DFT results

[MACE-MPA-0 (machine-learned potential)] Zr2CSe MAX phase (P6_3/mmc): bulk modulus B = 151 GPa
[r²SCAN] Sc2ZrAs2SeS (Pmmm), superlattice with 1/1 periodicity (remark: doubtful: it includes the strain energy of another functional's geometry): formation energy from the elements = -1.5 eV per atom
[PBE+D3(BJ)] HfSTe, sheet, two stacked monolayers, same orientation, sulfur over hollow sites: lattice parameter a = 3.668 Å, ⟨d_NN⟩ = 2.666 Å, vertical distance between the top and bottom atoms = 9.971 Å, center-to-center interlayer distance = 6.565 Å
[PBE] FeCoNi2B4 (Pmm2), superlattice with 1/1 periodicity: density of states within about 0.4 eV of the Fermi energy = 0.454 states/eV per atom, spin polarisation in the vicinity of the Fermi level = -4.02 %, maximum local spin moment = 0.933 Bohr magnetons
[r²SCAN+D3(BJ)] Bi2S3 (bismuth sulphide), sheet, parallel-stacked bilayer with S directly above non-interfacial S: E_vac − E_CBM = 5.2 eV
[r²SCAN] SnS2 (stannic sulfide), sheet: ionization energy = 7.1 eV
[HSE03] ZrWSn2Se4S4 (C2/m), superlattice with 1/1 periodicity: theoretical VBM–CBM gap = 0.0 eV
[rSCAN] TiPdCdZn (Pmm2) (remark: doubtful: it includes the strain energy of another functional's geometry): formation energy from the elements = -0.2 eV per atom
[PW91] fcc platinum: volume = 16 Å^3/atom; vs experimental value: volume = 15.08 Å³/atom (diffraction)
[rev-vdW-DF2] IrO2 (iridium(IV) oxide), sheet, parallel-stacked bilayer with O directly above non-interfacial O: WF = 6.7 eV
[rev-vdW-DF2] Ge4SSe3 (Pm): mean Ge–neighbor distance (3 nearest neighbors) = 2.569 Å
[PBE] K2AgAs (Cmcm): volume = 31 Å^3/atom; vs experimental value: K2AgAs (C2221): volume = 29.86 Å³/atom (diffraction)